Benchmark for Rb3MnF7 (P4/mbm)

Volume: calculated: PBE+U 18.37 Å³/atom; r2SCAN+U 17.06 Å³/atom; HSE 17.81 Å³/atom | experiment: 17.35 Å³/atom (diffraction)
Lattice constant c: calculated: PBE+U 5.988 Å | experiment: 5.89 Å (K3SiF7 type)
Lattice constant a: calculated: PBE+U 8.216 Å | experiment: 8.05 Å (diffraction)